Formula & Symmetry & Case & Method & Remark & Result & experiment \\
\hline
Sr2ZrSnO6 & Fm-3m & - & mBJ & - & electron band mass 0.45 m₀ & - \\
ordered W$_{0.5}$Mo$_{0.5}$O$_{3}$ & Imma & - & PET-OMAD-S (machine-learned potential) & without LO-TO splitting & highest-frequency Γ mode without LO–TO splitting 1023 cm⁻¹ & - \\
B2 PdAl & Pm-3m & -1% (110) biaxial strain & MACE-MPA-0 (machine-learned potential) & - & energy difference ΔE with respect to the unstrained lattice 2.223 meV per atom; direction-averaged in-plane stress σ$_{ip}$ (positive for tension) -2.540 GPa & - \\
NiCu$_{3}$ & R-3m & +2% (0001) biaxial strain & MEAM (force field) & - & V/N 11.9 Å3/atom & - \\
ordered W$_{0.25}$Mo$_{0.75}$O$_{3}$ & Pm & +1.2% (001) biaxial strain & rVV10 & without LO-TO splitting & highest-frequency Γ mode without LO–TO splitting 1005 cm⁻¹ & - \\
BaSrRuSnO6 & I-4, #82 & - & PBE & - & a-axis length 5.742 angstrom; unit cell dimension c 8.240 angstrom; crystal density 6.609 g/cc; ⟨d$_{NN}$⟩ 2.155 angstrom & - \\
NaGaSiO$_{4}$ & I2$_{1}$2$_{1}$2$_{1}$ & under 3 GPa pressure & LDA & - & electron band mass 0.41 m₀ & - \\
PtNiCu$_{2}$ & C2/m & -1.5% (010) biaxial strain & EAM (force field) & - & energy difference ΔE with respect to the unstrained lattice 4.822 meV per atom; direction-averaged in-plane stress σ$_{ip}$ (positive for tension) -4.474 GPa & - \\
Cs$_{2}$RbI$_{3}$ & I4/mmm & +3% uniaxial strain parallel to [001] & PBEsol & - & energy difference ΔE with respect to the unstrained lattice 3.164 meV per atom; applied uniaxial stress (σ > 0 for tension) 0.593 GPa & - \\
Ni$_{2}$InSb & Fm-3m & under 4 GPa pressure & PBE & - & V/N 16.2 Å3/atom & - \\
wurtzite indium(III) arsenide & - & - & GFN1-xTB (tight binding) & - & lowest zone-center optical phonon frequency (negative if imaginary) 15.26 cm⁻¹ & - \\
cobalt monoxide & P4$_{2}$/mmc & - & PBEsol & - & crystal density 6.772 g/cc; ⟨d$_{NN}$⟩ 1.854 angstrom; a-axis length 2.674 angstrom; unit cell dimension c 5.140 angstrom; average distance from the Co site to its 4 nearest neighbors 1.854 angstrom & CoO (Fm-3m): density = 6.46 g/cm³ \\
TiCu & R-3m & - & r2SCAN & doubtful: it includes the strain energy of another functional's geometry & formation enthalpy 0.16 eV per atom & TiCu (P4/nmm): formation enthalpy = -22.2 kJ/mol (powder, calorimetry) \\
GaB$_{7}$N$_{4}$P$_{4}$ & Pmm2 & - & PBE+D3(BJ) & - & maximum distance from B to its first-shell neighbors 1.778 angstrom & - \\
PbSnSbBi & R3m & - & r2SCAN & doubtful: it includes the strain energy of another functional's geometry & formation enthalpy 0.19 eV per atom & - \\
NbTiO4 & P4/mmm & - & PBEsol & - & V/N 9.6 Å3/atom & - \\
FeMnSSe & R3m & +2.4% biaxial strain in the (10-10) plane & PBEsol & - & average Fermi velocity 2.942 10⁵ m/s; maximum atom-resolved spin moment 3.381 Bohr magnetons; energy difference ΔE with respect to the unstrained lattice 9.010 meV per atom; direction-averaged in-plane stress σ$_{ip}$ (positive for tension) 4.149 GPa & - \\
Sr2FeOsO6 & P4/mmm & P4/mmm order with 33% unlike pairs & LDA & doubtful & net magnetic moment μ 0.43 μ_B/atom & - \\
Ni$_{3}$Cu$_{4}$ & C2/m & +1% uniaxial strain parallel to [010] & PET-OMat-S (machine-learned potential) & - & V/N 11.3 Å3/atom & - \\
Mo$_{7}$CrN$_{8}$ & Pmm2 & -1.2% (001) biaxial strain & MACE-MPA-0 (machine-learned potential) & - & V/N 9.6 Å3/atom & - \\
GdErV$_{2}$O$_{8}$ & I-4m2 & +3.6% shear deformation between [110] and [001] & r2SCAN & - & maximum atom-resolved spin moment 6.879 Bohr magnetons & - \\
rutile SnO2 & P42/mnm & - & GW (G0W0 from PBE) & - & calculated band gap 2.77 eV & band gap = 3.7 eV (rutile, 0 K) \\
CuCdAsBr & - & sheet & PBEsol & doubtful & work function 5.16 eV & - \\
montroydite (mercury oxide) & Pnma & - & PBE+D3(BJ) & - & calculated minimum direct energy gap 1.625 eV & - \\
Tl$_{2}$PbSnI$_{6}$ & P4/mmm & - & PBE & - & harmonic average of the effective mass of holes over crystal directions 0.084 m₀ & - \\
Ni$_{3}$Cu & P-6m2 & - & PBEsol & - & calculated band gap 0.00 eV & - \\
rock-salt CsBr & Fm-3m & at 2 GPa & PBE & - & ⟨ε$_{∞}$⟩ 2.706 & CsBr (CsCl structure, Pm-3m) at ambient pressure: electronic permittivity = 2.78 (290 K) \\
HfWO$_{4}$ & P4/mmm & +1.5% uniaxial strain parallel to [001] & PBEsol & - & V/N 10.3 Å3/atom & - \\
Fe$_{5}$Rh$_{4}$Ni & P4/m & - & AM05 & doubtful: it includes the strain energy of another functional's geometry & formation enthalpy 0.07 eV per atom & - \\
magnesium metastannate & R-3 & R-3 atomic arrangement with 38% mixed pairs & PBEsol & - & formation enthalpy -2.15 eV per atom & - \\
Ge$_{2}$SiN$_{4}$ & I-42d & -1.2% (001) biaxial strain & PBEsol & - & calculated minimum direct energy gap 2.711 eV & - \\
Nb3HfO8 & Cmmm & - & r2SCAN & - & a-axis length 6.829 angstrom; lattice parameter b 6.963 angstrom; unit cell dimension c 6.083 angstrom; crystal density 6.718 g/cc; ⟨d$_{NN}$⟩ 2.032 angstrom & - \\